Computed values

We ran DD-PBE0 on K3H2F (Immm) and found that its theoretical smallest direct gap is 7.239 eV.
We ran PBEsol on FePdCu2 (P4mm) (remark: without LO-TO splitting) and found that its highest zone-center phonon frequency is 267 cm⁻¹.
When Si7C (Pmm2) (-0.8% uniaxial strain along [100]) is calculated with WC, the volume is 17.1 Å³ per atom.
We ran PBEsol0 on BaZrN2O8 (P-3m1) (remark: without LO-TO splitting) and found that its highest zone-center phonon frequency is 1170 cm⁻¹.
When Ir4N (Pm-3m) is calculated with SevenNet-l3i5 (machine-learned potential) (remark: without LO-TO splitting), the highest zone-center phonon frequency is 246 cm⁻¹.
We ran PET-OMAD-S (machine-learned potential) on MgCdRh2N2 (P4/mmm) (remark: without LO-TO splitting) and found that its highest zone-center phonon frequency is 706 cm⁻¹.
When IrRhCuSi (F-43m) is calculated with PBEsol, the lowest optical phonon at the zone centre (negative if imaginary) is 169.8 cm⁻¹, the electron-phonon coupling constant λ is 0.165 and the electrons' mean free path at 300 K is 21.35 nm.
When ScGa2N3 (Imm2) (on the lattice of ScIn2N3) is calculated with HSE06, the theoretical smallest direct gap is 2.466 eV.
We ran BEEF-vdW on WNb2C3 (Cm) (remark: doubtful: it includes the strain energy of another functional's geometry) and found that its formation energy is -0.17 eV per atom.
We ran r²SCAN on InTaO4 (C2/m) and found that its mean distance from the Ta site to its 4 nearest neighbours is 1.903 Å.
We ran r²SCAN on BeZnS2 (P-4m2) and found that its hole mass (harmonic mean over directions) is 0.463 m_e.
When ZrNb3C3 (R3m) is calculated with HSE12s, the volume is 12.8 Å³ per atom.
As measured, Ti3Au (Pm-3m) has a volume of 17.83 Å³/atom (diffraction). We ran EAM (force field) on Ti3Au (I4/mmm) (remark: doubtful: it relaxed to a cell whose proportions differ from the given one's by over 8%) and found that its volume is 18.1 Å³ per atom.
When Ag2Cu5Al (I4/mmm) is calculated with HSE06 (remark: doubtful: it includes the strain energy of another functional's geometry), the formation energy is -0.01 eV per atom.
When In2PN (P3m1) is calculated with PBEsol (remark: without LO-TO splitting), the highest zone-center phonon frequency is 524 cm⁻¹.
When NbSnS2Se2 (P-6m2) is calculated with HSE06+D3(BJ), the volume is 20.6 Å³ per atom.
When FeCo2Pt (P4/mmm) is calculated with HSE06, the net magnetic moment is 2.04 μB per atom.
When HfZr2O (Cmmm) is calculated with LAK, the volume is 18.2 Å³ per atom.
When MgCd4S3Te2 (I-4m2) is calculated with PET-OMat-S (machine-learned potential), the bulk modulus is 44 GPa.
When Ca4ClF7 (Pm) is calculated with HSE06+BSE, the binding energy of the lowest direct exciton is 1.100 eV, the energy of the lowest bright exciton is 6.423 eV and the refractive index at 589 nm with excitons is 1.599.
Experimentally, Ba3In2O6 (I4/mmm) has a volume of 17.33 Å³/atom (diffraction). When Ba3In2O6 (I4/mmm) is calculated with HSE12, the volume is 17.2 Å³ per atom.
We ran r²SCAN on SrCaTe6 (P-4) (remark: without LO-TO splitting) and found that its highest zone-center phonon frequency is 167 cm⁻¹.
We ran PBEsol on Mg2TiTaN4 (P2/m) and found that its bulk modulus is 220 GPa.
When Hg2GeTe4 (I-4) is calculated with r²SCAN (remark: without LO-TO splitting), the highest zone-center phonon frequency is 229 cm⁻¹.
When RbHgAlF6 (P312) (on the lattice of RbHgGaF6) is calculated with N12 (remark: without LO-TO splitting), the highest zone-center phonon frequency is 541 cm⁻¹.
When Ba4ClF7 (Pm) is calculated with r²SCAN, the lowest optical phonon at the zone centre (negative if imaginary) is 35.36 cm⁻¹, the mean electronic relative permittivity is 2.447 and the long-wavelength refractive index (mean over directions) is 1.564.
When gamma-TiCu (P4/nmm) (+4.5% shear strain between [100] and [001]) is calculated with PBEsol, the density of states within about 0.2 eV of the Fermi level is 0.600 states/eV per atom, the mean Fermi velocity is 3.847 10⁵ m/s, the energy relative to the unstrained cell is 8.656 meV/atom and the shear stress is 4.338 GPa.
In the lab, unstrained PtTe (R-3m) shows a volume of 22.65 Å³/atom (diffraction). We ran r2SCAN+D3(BJ) on PtTe (R-3m) (-2.4% uniaxial strain along [1-100]) and found that its volume is 22.7 Å³ per atom.
We ran PBEsol on Si3C2 (Cm) (+1.6% biaxial strain in the (001) plane) and found that its lowest optical phonon at the zone centre (negative if imaginary) is 154.6 cm⁻¹.
When NiSiO3 (R-3) (-2.25% uniaxial strain along [0001]) is calculated with rigid-ion Morse (force field), the energy relative to the unstrained cell is 5.159 meV/atom and the uniaxial stress, positive in tension is -8.073 GPa.
In experiments on Ni (Fm-3m), the saturation moment per atom is 0.616 μB (near 0 K). We ran LDA on hcp Ni (P63/mmc) and found that its net magnetic moment is 0.60 μB per atom.
When AgGeNS (C2/c) is calculated with PBEsol (remark: doubtful), the lattice constant a is 8.904 Å.